First-principles data

| crystal | symmetry | case | theory | remark | result | observed |
|---|---|---|---|---|---|---|
| BaCo2LaO6 | P4/mmm, no. 123 | spin polarization neglected | LDA+U | - | electronic DOS in a window of about ±0.2 eV centered on the Fermi energy 0.782 states/eV per atom | - |
| niobium(III) nitride | Fm-3m, no. 225 | - | AM05 | - | electronic DOS in a window of about ±0.2 eV centered on the Fermi energy 0.464 states/eV per atom; mean Fermi velocity ⟨v_F⟩ 8.405 10⁵ m/s; VRH shear modulus G 137.1 GPa; isotropic Young's modulus in the Voigt–Reuss–Hill (VRH) scheme 362.0 GPa; single-crystal elastic constant C11 721.7 GPa; single-crystal elastic constant C12 141.9 GPa | shear modulus = 165 GPa (Voigt average of elastic constants measured by neutron scattering), Young's modulus = 360 GPa (cubic, 298 K), C11 = 608 GPa (295 K, neutron scattering), C12 = 134 GPa (295 K, neutron scattering) |
| Ac4CdGe2Hg | R-3m, no. 166 | - | optB86b-vdW | - | electronic DOS in a window of about ±0.2 eV centered on the Fermi energy 1.000 states/eV per atom | - |
| PSbTe2Th2 | P-4m2, no. 115 | constrained to the Th2AsPTe2 lattice | DFT-PBEsol | - | electronic DOS in a window of about ±0.2 eV centered on the Fermi energy 0.393 states/eV per atom | - |
| HfNiPd2Si4 | Pm, no. 6 | - | DFT-r2SCAN | - | electronic DOS in a window of about ±0.2 eV centered on the Fermi energy 0.457 states/eV per atom | - |
| N3NbTi2 | Immm, no. 71 | - | DFT (LDA) | - | electronic DOS in a window of about ±0.2 eV centered on the Fermi energy 0.421 states/eV per atom | - |
| MoRu | P-6m2 | at 2.5 GPa | DFT-r2SCAN | - | electronic DOS in a window of about ±0.2 eV centered on the Fermi energy 0.841 states/eV per atom; mean Fermi velocity ⟨v_F⟩ 5.338 10⁵ m/s | - |
| Cu3Ir | Pmm2, no. 25 | constrained to the IrCo3 lattice | DFT-PBEsol | doubtful | electronic DOS in a window of about ±0.2 eV centered on the Fermi energy 0.709 states/eV per atom | - |
| AgAlCu2 | R3m, no. 160 | 3 GPa | DFT-r2SCAN | - | electronic DOS in a window of about ±0.2 eV centered on the Fermi energy 0.257 states/eV per atom | - |
| BFe6NZn2 | P4/mmm, no. 123 | - | DFT-r2SCAN | - | electronic DOS in a window of about ±0.2 eV centered on the Fermi energy 0.667 states/eV per atom; spin polarization P close to the Fermi level -64.64 %; max. atomic spin moment m_s 2.317 μ_B | - |
| Ag3Ir | Pmm2, no. 25 | - | DFT-PBEsol | - | electronic DOS in a window of about ±0.2 eV centered on the Fermi energy 0.742 states/eV per atom; spin polarization P close to the Fermi level -2.05 %; max. atomic spin moment m_s 0.137 μ_B | - |
| AsRu2S | Pmm2, no. 25 | - | DFT-PBEsol | - | electronic DOS in a window of about ±0.2 eV centered on the Fermi energy 0.550 states/eV per atom; mean Fermi velocity ⟨v_F⟩ 3.481 10⁵ m/s | - |
| φ-AgIn2 | - | - | DFT (LDA) | doubtful: the k-mesh, or the interpolation on it, may be too coarse | electronic DOS in a window of about ±0.2 eV centered on the Fermi energy 0.378 states/eV per atom | - |
| hafnium(IV) telluride | P-3m1, no. 164 | - | r2SCAN+rVV10 | - | electronic DOS in a window of about ±0.2 eV centered on the Fermi energy 0.152 states/eV per atom; mean Fermi velocity ⟨v_F⟩ 3.722 10⁵ m/s | - |
| Ge2IrNi3Si2 | Pm, no. 6 | +2% (001) biaxial strain | RPBE | - | electronic DOS in a window of about ±0.2 eV centered on the Fermi energy 0.304 states/eV per atom | - |
| TaNbAsP | Imm2 | - | DFT-PBEsol | doubtful: the average over energy may be far from the value at the Fermi level itself, and can even change the other way | electronic DOS in a window of about ±0.2 eV centered on the Fermi energy 0.166 states/eV per atom | - |
| CGeSn2 | R3m, no. 160 | - | DFT-PBE | - | electronic DOS in a window of about ±0.2 eV centered on the Fermi energy 0.161 states/eV per atom | - |
| HfMoN2 | P-6m2, no. 187 | - | DFT-PBE | - | electronic DOS in a window of about ±0.2 eV centered on the Fermi energy 0.279 states/eV per atom; mean Fermi velocity ⟨v_F⟩ 2.343 10⁵ m/s; VRH shear modulus G 181.5 GPa; isotropic Young's modulus in the Voigt–Reuss–Hill (VRH) scheme 450.2 GPa; single-crystal elastic constant C11 513.8 GPa; single-crystal elastic constant C12 166.3 GPa | - |
| δ-hafnium(III) nitride | - | - | BLYP | - | electronic DOS in a window of about ±0.2 eV centered on the Fermi energy 0.326 states/eV per atom; mean Fermi velocity ⟨v_F⟩ 10.32 10⁵ m/s; VRH shear modulus G 139.3 GPa; isotropic Young's modulus in the Voigt–Reuss–Hill (VRH) scheme 352.1 GPa; single-crystal elastic constant C11 515.9 GPa; single-crystal elastic constant C12 115.2 GPa | shear modulus = 202 GPa (cubic), Young's modulus = 464 GPa (NaCl type), C11 = 679 GPa (rock salt), C12 = 119 GPa (295 K, neutron scattering) |
| AlHf2N3 | Immm, no. 71 | 12 GPa | DFT-PBE | - | electronic DOS in a window of about ±0.2 eV centered on the Fermi energy 0.224 states/eV per atom | - |
| bcc elemental tantalum | - | - | PBE+SOC | - | electronic DOS in a window of about ±0.2 eV centered on the Fermi energy 1.407 states/eV per atom; mean Fermi velocity ⟨v_F⟩ 5.716 10⁵ m/s | - |
| Ge2LaPd2 | I4/mmm, no. 139 | - | DFT-PBEsol | - | electronic DOS in a window of about ±0.2 eV centered on the Fermi energy 0.554 states/eV per atom; intraband plasma frequency ω_p (isotropic average) 5.029 eV; intraband plasma frequency ω_p (E ∥ ab) 4.358 eV; ω_p ∥ c 6.156 eV; orientation-averaged ρλ product 12.01 10⁻¹⁶ Ω m²; (ρλ)_ab 14.92 10⁻¹⁶ Ω m² | - |
| GaInSe3 | R32, no. 155 | - | DFT-PBE | doubtful | electronic DOS in a window of about ±0.2 eV centered on the Fermi energy 0.035 states/eV per atom | - |
| N2VZr | P4/mmm, no. 123 | 2.5 GPa | revPBE | - | electronic DOS in a window of about ±0.2 eV centered on the Fermi energy 0.709 states/eV per atom; spin polarization P close to the Fermi level 41.79 %; max. atomic spin moment m_s 0.899 μ_B | - |